Computed values

Task: estimate the DFT-r2SCAN result for Hf$_2$N (dihafnium nitride) [P4$_2$/mnm, no. 136].
Answer: heat of formation -1.35 eV per atom

Q: What does DFT-r2SCAN give for Ta$_2$PtC [P6$_3$/mmc, no. 194]?
A: The ρ$_{calc}$ is 16.68 g/cm3, the energy above the convex hull of competing phases is 80 meV/atom, the atomization energy per atom is 7.97 eV per atom and the total DOS at the Fermi energy is 0.67 per eV per atom.

Q: What does DFT-r2SCAN give for the (210) surface of NbNiIr [Pnma] (no spin)?
A: The surface energy σ is 2.38 J/m2.

Task: estimate the DFT-HSE06 result for scandium orthoaluminate perovskite (temperature: 300, grain: 20).
Answer: BTE-predicted c-direction phonon thermal conductivity κ$_{ph}$ at 300 K in HSE06 11.76 W m-1 K-1

Task: estimate the DFT-PBEsol result for Ti$_4$TaS$_5$ [P$\bar{6}$m2, no. 187].
Answer: bulk modulus 167 GPa

Q: What does DFT-r2SCAN give for Sn$_4$Ge$_{25}$ [I$\bar{4}$, no. 82]?
A: The total magnetic moment per atom is 0.00 μ_B/atom.

Task: estimate the HSEsol result for BaYTiN$_3$ [C2/c, no. 15].
Answer: computed lowest direct bandgap 2.32 eV, computed band gap with SOC 2.28 eV, ρ$_{calc}$ 5.75 g/cm3 and energy above the convex hull of competing phases 75 meV/atom

Experimentally, Mo2C (Pbcn) has an electron–phonon coupling constant of 0.51 (polycrystal, by McMillan's formula, inverted McMillan formula).
Q: What does linear response in r²SCAN give for Mo$_2$C (molybdenum hemicarbide) [Pbcn, no. 60] (spin-orbit: if heavy)?
A: The electron-phonon mass enhancement parameter λ is 0.69.

Q: What does r²SCAN+rVV10 give for NaAsSeS [Pm, no. 6]?
A: The total magnetic moment per atom is 0.00 μ_B/atom.

Task: estimate the DFT-HSE06 result for Cr(SO$_4$)F [C2/c, no. 15].
Answer: computed lowest direct bandgap 4.69 eV, ρ$_{calc}$ 3.39 g/cm3 and energy above the convex hull of competing phases 1 meV/atom

Q: What does optB86b-vdW give for Mg4BiSb2Te [R-3m]?
A: The total magnetic moment per atom is 0.00 μ_B/atom.

Q: What does DFT-PBEsol give for W$_3$B$_2$ [Cmmm, no. 65]?
A: The heat of formation is -0.33 eV per atom.